Simulation summary

Calculations on Be1 Mg1 Se2 (Pna2$_1$, No. 33) with HSE06 yield a theoretical least direct gap of 4.12 eV. With r2SCAN, we obtain for the (110) surface of Fe1 Mo1 Ta4 (P4/mmm, No. 123) a work function of 4.61 eV. With HSE06, we obtain for hexagonal La$_2$O$_3$ (P-3m1, No. 164) a theoretical least direct gap of 5.42 eV. Experiment gives La2O3 (C-form, Ia-3) an optical gap of 5.6 eV (film, onset of strong absorption, UV absorption edge). Calculations on the (001) surface of NaAlTeS (C2/c) (against: water) with r2SCAN+rVV10 yield a semilocal ionisation energy of 5.58 eV and a semilocal electron affinity of 3.02 eV. Calculations on N1 Sc1 Ti1 (P-3m1, No. 164) with r2SCAN yield a largest atomic moment of 0.13 μB, a magnetisation of 0.00 T, a size of the spin polarisation at Fermi level of 0.00 % and a lead of parallel spins over the best other order of -41.2 meV per magnetic atom. Calculations on Ba2SeF2 (I4/mmm) with HSE06 yield a theoretical band gap of 3.84 eV. Calculations on the (100) surface of Zn2Sn2AsP3 (C2) with r2SCAN yield a surface energy of 0.81 J/m². Calculations on Cs3 Ir1 K1 Si22 (P4$_2$/mmc, No. 131) with r2SCAN yield a volume of 21.0 Å³ per atom. Calculations on the (10-11) surface of Co1 Ni3 P8 (R-3, No. 148) (spin-unpolarized) with r2SCAN yield a surface energy of 1.22 J/m². Calculations on brannerite-type ZnV$_2$O$_6$ with r2SCAN yield a volume of 11.1 Å³ per atom. Experiment gives ZnV2O6 (C2) a volume of 11.07 Å³/atom (diffraction). With r2SCAN, we obtain for K1 S3 Zr2 (P-3m1, No. 164) a theoretical band gap of 0.00 eV. With r2SCAN+rVV10, we obtain for Na$_{15}$SrO(CN$_2$)$_7$(OH) (Cm, No. 8) a density of 2.44 g/cm³, an energy above competing phases of 32 meV/atom and a cohesive energy of 4.46 eV/atom. With r2SCAN, we obtain for the (023) surface of Ba1 Ge1 La3 N2 (Cmcm, No. 63) (remark: perhaps lowered by a distortion) a surface energy of 0.65 J/m². With G0W0 with spin-orbit coupling, we obtain for C1 Ga1 N1 Si1 (P3m1, No. 156) a theoretical band gap of 4.39 eV. With r2SCAN, we obtain for D022 TaAl$_3$ a root-mean-square Fermi velocity of 3.47 10⁵ m/s, a plasma frequency along a of 1.88 eV, a plasma frequency along b of 1.88 eV and a plasma frequency along c of 1.95 eV. With HSE06 with spin-orbit coupling, we obtain for Br1 H1 In1 N1 (Pmn2$_1$, No. 31) a band gap by HSE06 with spin-orbit coupling of 2.56 eV. Calculations on Al1 Ge1 Si2 Ti2 (Amm2, No. 38) with r2SCAN yield a volume of 14.9 Å³ per atom. Calculations on Gd2Zr2O7 (Fd-3m) with r2SCAN (remark: without LO-TO splitting) yield a top optical phonon of 769 cm⁻¹. With r2SCAN, we obtain for K1 N4 Sc1 Ta1 Zr1 (R3m, No. 160) a theoretical band gap of 0.00 eV. With r2SCAN+rVV10, we obtain for F4 O1 Rb1 Sb1 (P2$_1$/m, No. 11) a bulk modulus of 30 GPa. With r2SCAN, we obtain for the (110) surface of Cu3NbO4 (I-42m) (remark: perhaps lowered by a distortion) a surface energy of 0.52 J/m². Calculations on Mg2 N8 Si5 (Cc, No. 9) with the study of doping limits (r2SCAN, against HSE06's band edges) yield a n-type doping limit below the conduction-band bottom of 1.00 eV. Calculations on B2 Ni2 Ra1 (Cmcm, No. 63) with r2SCAN yield an energy of formation of -0.29 eV per atom. Calculations on Cs5Mo4AsO16 (P-1) with r2SCAN yield an energy of formation of -2.14 eV per atom. With r2SCAN+rVV10, we obtain for the (001) surface of PbFCl-type PbIF an ionization potential of 6.69 eV. Calculations on Cd1 I2 Se3 (P-1, No. 2) with a learned potential, on a structure that the potential relaxed and DFT didn't yield a volume by a learned potential, on a structure that it relaxed and DFT didn't of 33.65 Å³ per atom, a formation energy by a learned potential, on a structure that it relaxed and DFT didn't of -0.305 eV per atom and an energy above rivals by a learned potential, on a structure that it relaxed and DFT didn't of 49 meV per atom. Calculations on Gd2 O5 Ti1 (P2$_1$/c, No. 14) with HSE06 yield an energy of formation of -3.47 eV per atom. With r2SCAN, we obtain for Ca7 O48 Ta16 Te1 (I-42m, No. 121) (gap: HSE06, wavelength: 589, thickness: 500) a theoretical Kane energy of the transition across the least direct gap of 0.00 eV. Calculations on B6 N4 O3 (P31m, No. 157) with r2SCAN yield a theoretical least direct gap of 4.73 eV. With HSE06, we obtain for Cr1 F2 O4 Sn1 (C2/m, No. 12) a theoretical least direct gap of 3.71 eV and a theoretical band gap with spin-orbit coupling of 3.66 eV. With r2SCAN+U, we obtain for the (01-12) surface of Mo1 O3 V1 (R-3, No. 148) (on: cation) an adsorption energy of H2O on a metal or metalloid ion of -1.38 eV, an adsorption energy of NH3 on a metal or metalloid ion of -1.56 eV and an adsorption energy of H2O on a metal or metalloid ion less that of NH3 of 0.17 eV. Calculations on Ag12 Ca5 Cd1 Te12 (P-1, No. 2) with HSEsol yield a theoretical band gap of 1.45 eV.